Computed values

| compound | symmetry | case | measured | theory | remark | volume [Å³/atom] |
|---|---|---|---|---|---|---|
| GaAlBAs3 | C2221 | - | - | DFT-PBE | - | 19.9 |
| FeLiO2 | P63mc, no. 186 | (0001)-plane biaxial strain: +1.5% | - | MACE-MPA-0 (machine-learned potential) | not the ground state | 10.1 |
| HfTi2VO8 | Cmm2 | - | - | DFT-PBE | - | 11.0 |
| BiCuSCl2 | Cmcm, no. 63 | uniaxial strain ε = +1% along [100] | unstrained BiCuSCl2 (Cmcm): volume = 21.81 Å³/atom (diffraction) | DFT (LDA) | - | 20.4 |
| MgHg4SeTe4 | I-4, no. 82 | uniaxial strain ε = +1.5% along [110] | - | DFT (LDA) | - | 32.6 |
| Pt4SSe4Te3 | Cm | +2.4% biaxial strain in the (001) plane | - | PBE+D3(BJ) | - | 22.1 |
| SnZrSr2O6 | I4/m, no. 87 | (001)-plane biaxial strain: +0.75% | - | DFT-r2SCAN | - | 13.8 |
| Cu6RhIr | P-6m2, no. 187 | under 12 GPa pressure | - | MACE-MPA-0 (machine-learned potential) | - | 11.9 |
| MoHfS4 | P-6m2, no. 187 | - | - | PBE+D3(BJ) | - | 19.2 |
| Sn2GeSiO8 | I-4, no. 82 | (100)-plane biaxial strain: +0.75% | - | DFT-PBEsol | - | 10.2 |
| O3-NaCoO2 | R-3m | +1.6% uniaxial strain along [1-100] | - | PET-OMAD-S+D3(BJ) (machine-learned potential) | - | 9.1 |
| Ti4Ta3VC8 | C2/m | +2.4% uniaxial strain along [001] | - | DFT-r2SCAN | - | 10.6 |